Calculated properties

Sr4AuCu3 in Pmm2; r2SCAN; V/N: 28.6 Å³/atom
MnFe2Al3 in Cmmm, at 8 GPa; MACE-MPA-0 (machine-learned potential); V/N: 11.5 Å³/atom
MoRu6Co3 in P3m1, ε_biax = +2% in the (10-10) plane; r2SCAN; V/N: 13.4 Å³/atom
InAl2Sb3 in Imm2; PBEsol; V/N: 31.0 Å³/atom
HfTaV2O6 in R3, under 20 GPa; r2SCAN; V/N: 10.4 Å³/atom
ordered Cs0.5Rb0.5LaO2 in P-6m2, -2% strain applied along the [1-100] axis; PBEsol; V/N: 19.7 Å³/atom
W3Mo3Pt2 in P-4m2; EAM (force field); V/N: 16.9 Å³/atom
In5As3S3 in Pmm2, +1.2% biaxial strain in the (010) plane; PBEsol; V/N: 28.7 Å³/atom
SmIr3B in Pm-3m, -0.75% biaxial strain in the (001) plane; r2SCAN; V/N: 15.1 Å³/atom
Sc3Rh2Ag3 in P-62m; r2SCAN; V/N: 18.2 Å³/atom
CdI2-type nickel(IV) oxide, +3% strain applied along the [0001] axis; HSE06+D3; V/N: 10.4 Å³/atom
ordered IrRh2Al1.5Ga1.5 in Pmmm, +2.4% strain applied along the [100] axis; HSE06; V/N: 13.4 Å³/atom
CdSnSb2 in Fdd2; PBEsol; V/N: 34.3 Å³/atom
ordered Hg0.4Cd0.6S0.6Se0.4 in Imm2; HSE06; V/N: 27.1 Å³/atom
CaMgMn4O10 in Amm2; HSE06 (remark: not the ground state); V/N: 12.9 Å³/atom
bilayer nickelate La-326; BEEF-vdW; V/N: 14.2 Å³/atom [experiment: volume 13.83 Å³/atom (298 K, diffraction)]